- orthorhombic Ga2Al2PSb3 in Amm2: DFT (PBEsol) volume per atom 27 Å^3/atom
- MoFe4 in P-1: CHGNet 0.3.0 (machine-learned potential) volume per atom 12 Å^3/atom
- orthorhombic GaNiLa2Si2 in Imm2: PET-OMat-S (machine-learned potential) volume per atom 22 Å^3/atom
- monoclinic Zn2HgMgTe2Se2 in C2: DFT (r2SCAN) volume per atom 28 Å^3/atom
- monoclinic In3Pd7 in C2/m: DFT (r2SCAN) volume per atom 16 Å^3/atom
- monoclinic GaAl3Se2S2 in Cm: HSE06+D3 volume per atom 25 Å^3/atom
- MgSc2Ir in P4/mmm: DFT (r2SCAN) volume per atom 20 Å^3/atom
- tetragonal Nb2YLaO8 in I-4: hybrid DFT (HSE06) volume per atom 13 Å^3/atom
- PtPd3Ag2 in P21/m: DFT (r2SCAN) volume per atom 16 Å^3/atom
- triclinic Hg3Zn3Cd2S6Se2 in P1: DFT (PBEsol) volume per atom 24 Å^3/atom
- monoclinic copper tungstate in P21/c: hybrid DFT (HSE06) (remark: not the ground state) volume per atom 11 Å^3/atom [lab value: CuWO4 (P-1): volume = 11.02 Å³/atom (diffraction)]
- Au5Cu3 in P4/mmm: EAM (force field) volume per atom 15 Å^3/atom
- WMoCr in P3m1: PET-OMat-S (machine-learned potential) volume per atom 15 Å^3/atom
- V2Ir3Zn in P4/mmm: r2SCAN+SOC volume per atom 14 Å^3/atom
- WAg in Cmme: SevenNet-0 (machine-learned potential) (remark: doubtful: it relaxed to a cell whose proportions differ from the given one's by over 8%) volume per atom 17 Å^3/atom
- tetragonal In8Mg in I4/mmm: BEEF-vdW volume per atom 28 Å^3/atom
- BaMn2Bi2 in I4/mmm: DFT (r2SCAN) (remark: not the ground state; doubtful: it relaxed to a cell whose proportions differ from the given one's by over 8%) volume per atom 31 Å^3/atom
- RbKNaReO4 in I-4: MACE-MPA-0 (machine-learned potential) volume per atom 19 Å^3/atom
- monoclinic Ag2Ba2S2Se in C2/m: DFT (PBEsol) volume per atom 27 Å^3/atom
- orthorhombic Li3K2CsSe3O12 in Imm2: r2SCAN+D3(BJ)-ATM volume per atom 18 Å^3/atom
- orthorhombic Co5MoCr2 in Cmmm: DFT (PBEsol) volume per atom 11 Å^3/atom
- triclinic Ga4Ag4Se7S in P1: DFT (r2SCAN) volume per atom 25 Å^3/atom
- Ba2Au6AgZn in C2/m: DFT (r2SCAN) volume per atom 25 Å^3/atom
- MgCu2SiTe4 in Pmn21: hybrid DFT (HSE06) volume per atom 28 Å^3/atom